According to r2SCAN, AgCd (Pm-3m) has a volume of 18.7 A^3/atom. Experimentally, it has a volume of 18.46 Å³/atom (diffraction).
According to r2SCAN, FeCo6 (C2/m) has a volume of 11.1 A^3/atom.
At the r2SCAN+rVV10 level, Zr3BiTe (P4/nmm) shows a volume of 25.5 A^3/atom.
At the r2SCAN level, Ta3GaC (Cmcm) shows a volume of 14.6 A^3/atom.
According to r2SCAN, Fe2CoB2 (Cmmm) has a volume of 8.9 A^3/atom.
At the r2SCAN+rVV10 level, BiNiSe (P2_13) shows a volume of 19.8 A^3/atom.
According to r2SCAN, Zr8C5 (R-3m) has a volume of 16.1 A^3/atom.
At the r2SCAN+rVV10 level, Tl3TaSe4 (thallium tantalum selenide) (I-43m) shows a volume of 30.5 A^3/atom.
According to r2SCAN, Li3SbS4 (Pmn21) has a volume of 21.9 A^3/atom.
At the r2SCAN level, La2Te (I4/mmm) shows a volume of 32.3 A^3/atom.
According to HSE06+D3, Cu2SiS3 (Cmc2_1) has a volume of 17.1 A^3/atom.
According to optB86b-vdW, HfTe (P4/nmm) has a volume of 24.3 A^3/atom.